Calculated properties

When β-FeB (space group Pnma) (biaxially strained by +1.2% in the (100) plane) is calculated with DFT-PBE, the cell length a is 5.330 Å, the b lattice parameter is 2.983 Å, the c is 4.042 Å, the volumetric mass density is 6.888 g/cm³, the average nearest-neighbor distance ⟨dNN⟩ is 1.975 Å and the shortest Fe–neighbor distance in the first coordination shell is 2.140 Å. Experiment gives FeB (Pnma) a = 5.493 Å (polycrystal, XRD, on the paper's own axes). Experiment gives unstrained FeB (Pnma) a density of 6.706 g/cm³ (X-ray).

When monoclinic Na4Tl2Cr2O7 (space group P2/c) is calculated with PBE+U, the cell length a is 8.406 Å, the b lattice parameter is 5.891 Å, the c is 11.18 Å and the β (conventional cell) is 113.9 deg.

We ran DFT-PBE on chalcopyrite CuInS2 (space group I-42d) and found that its cell length a is 5.578 Å, its c is 11.24 Å, its volumetric mass density is 4.606 g/cm³, its average nearest-neighbor distance ⟨dNN⟩ is 2.378 Å, its shortest In–neighbor distance in the first coordination shell is 2.519 Å and its longest In–X distance (X = first-shell neighbor) is 2.519 Å. In experiments on CuInS2 (I-42d), a = 5.528, c = 11.08 Å (chalcopyrite, 298 K) and the density is 4.71 g/cm³ (chalcopyrite).

When orthorhombic TaNbO4 (space group Pmmm) (uniaxially strained by +1.2% along [010]) is calculated with DFT-r2SCAN, the cell length a is 2.866 Å, the b lattice parameter is 7.087 Å, the c is 7.010 Å, the volumetric mass density is 7.880 g/cm³, the average nearest-neighbor distance ⟨dNN⟩ is 2.013 Å and the shortest Ta–neighbor distance in the first coordination shell is 1.978 Å.